We ran PBE on the (100) surface of KMgBi [P4/nmm] (12.2 Å film) (remark: doubtful: it includes the strain energy of another functional's geometry) and found that its surface energy is 0.38 J m⁻².

We ran PBE on a neutral Si vacancy (next to 4 Si) in Si2C [Imm2] (30-atom cell, Si-rich) and found that its formation enthalpy is 0.39 eV.

We ran PBE on double perovskite Ba2LiReO6 [Fm-3m] and found that its unit-cell parameter a is 8.192 Å, its volumetric mass density is 6.813 g/cm3, its average nearest-neighbor distance is 2.134 Å and its average bond length from Ba to its 12 closest atoms is 2.900 Å. Measurements on it find a = 8.118 Å (cubic ordered perovskite).

We ran PBEsol on LuH2 [I4/mmm] (under -2% of biaxial strain in the (001) plane) and found that its density of states within about 0.4 eV of the Fermi energy is 0.189 states/eV per atom.

We ran r²SCAN on YTi2Ga4 [I4/mmm] and found that its unit-cell parameter a is 6.711 Å and its cell parameter along the c axis is 5.462 Å. As measured, it has a = 6.712, c = 5.484 Å (diffraction).

We ran PBEsol on Au2CuSn3 [P-6m2] and found that its atomic volume is 21.1 A^3/atom.

When the (11-20) surface of 2H-CuAlO2 (7.2 Å film) is calculated with optB88-vdW, the valence band maximum below the vacuum level is 5.10 eV.

When a B dopant on a C site (B_C) (site 2 of 2) in Si2CGe [P3m1] (1 in 8) is calculated with LDA (remark: doubtful: it includes the strain energy of another functional's geometry), the substitution energy E_sub is -1.17 eV.

When Sc2YAlSi4O14 [C2] is calculated with SevenNet-l3i5+D3(BJ) (machine-learned potential), the ΔE_f is -3.13 eV atom⁻¹.

When As substituting for Te in Pt2S2SeTe [Pm] (1 in 4) is calculated with PET-MAD-S 1.6 (machine-learned potential) (remark: doubtful: it includes the strain energy of another functional's geometry), the substitution energy E_sub is 0.04 eV.

We ran PBEsol on NbS2 [P42/mnm] and found that its unit-cell parameter a is 5.998 Å, its cell parameter along the c axis is 3.289 Å, its volumetric mass density is 4.407 g/cm3, its average nearest-neighbor distance is 2.409 Å and its shortest nearest-neighbor distance is 2.409 Å. Measurements on NbS2 (phase not stated) find a density of 4.4 g/cm³.

We ran rev-vdW-DF2 on the (001) surface of AuSn2 [I4/mmm] (19.4 Å film) and found that its surface energy is 0.36 J m⁻².

We ran r2SCAN+D3(BJ) on a two-dimensional (2D) nanosheet of TiPBr [P3m1] (2 layers) and found that its average nearest-neighbor distance is 2.493 Å, its thickness d from the bottommost to the topmost atom is 9.100 Å and its mean interlayer spacing ⟨d⟩ is 6.092 Å.

When Sn2SiGeO8 [Immm] is calculated with PBEsol, the directional harmonic mean hole mass ⟨1/m_h*⟩⁻¹ is 1.322 m₀.

We ran r²SCAN on SnSiGeO6 [P1] and found that its ΔE_f is -2.07 eV atom⁻¹.

We ran rev-vdW-DF2 on a two-dimensional (2D) nanosheet of CdCl2-type NiCl2 [R-3m] (3 layers) and found that its energy of cleavage is 0.25 J m⁻².

When the (100) surface of CaMgH4 [P21/m] (17.3 Å film) is calculated with MACE-MPA-0 (machine-learned potential), the surface energy is 0.84 J m⁻².

When BiSbS2Te [P2/m] is calculated with PET-MAD-S 1.6+D3(BJ) (machine-learned potential), the atomic volume is 27.7 A^3/atom.

When NaAg4Cl5 [P-1] is calculated with PBE, the theoretical energy gap is 1.36 eV.

We ran vdW-DF-cx on a two-dimensional (2D) nanosheet of orthorhombic SnS [Pnma] (3 layers) and found that its electron affinity χ is 3.44 eV. In the lab, SnS (Pnma) shows an electron affinity of 3.65 eV (single crystal, 300 K, XPS and IPES).

We ran r2SCAN+D3(BJ) on a neutral vacancy on the Ir sublattice (V_Ir) in LaIrSi3 [I4mm] (45-atom cell) and found that its density of states within about 0.4 eV of the Fermi energy is 0.305 states/eV per atom.

We ran PBE on Co3PtGeSi3 [R3] and found that its unit-cell parameter a is 6.463 Å and its cell parameter along the c axis is 8.094 Å.

We ran revPBE on a (11-20)-oriented film of MgZn4S5 (about 8 Å thick (on the ordered crystal's own axes), with Te for the outermost S) and found that its electron affinity χ is 3.13 eV.

When a neutral Si vacancy (site 2 of 2) in GeSi5N8 [I-4] (28-atom cell) is calculated with LDA, the net spin magnetic moment per cell is 4 μB and the maximum site-projected spin moment is 0.414 μB.

We ran rSCAN on the (11-20) surface of InGaAlP3 [P3m1] (7.9 Å film) and found that its electron affinity χ is 4.16 eV.

We ran PBEsol on the (010) surface of In2GaAl2As5 [Cm] (8.3 Å film) and found that its valence band maximum below the vacuum level is 5.13 eV.

When a two-dimensional (2D) nanosheet of WSSe [R3m] (5 layers) is calculated with optB86b-vdW (remark: doubtful), the electron affinity χ is 5.69 eV.

We ran PBE on the (100) surface of HfW [Cmmm] (6.7 Å film) and found that its average nearest-neighbor distance is 2.721 Å, its vertical distance between the film's topmost and bottommost nuclei is 5.096 Å and its shortest nearest-neighbor distance is 2.670 Å.

We ran r2SCAN+SOC on the (111) surface of α′-Ag3In [Pm-3m] (9.8 Å film) (remark: doubtful: it includes the strain energy of another functional's geometry) and found that its surface energy is 0.74 J m⁻².

We ran PET-OMat-S (machine-learned potential) on the (001) surface of Li2MnCoAs2 [P-4m2] (18.7 Å film) and found that its surface energy is 0.29 J m⁻².

We ran r²SCAN on monoclinic HfO2 [P21/c] and found that its shortest nearest-neighbor distance is 2.041 Å.

When the (100) surface of Cd3SeTe2 [I-4m2] (6.7 Å film) is calculated with HSE06, the valence band maximum below the vacuum level is 5.77 eV.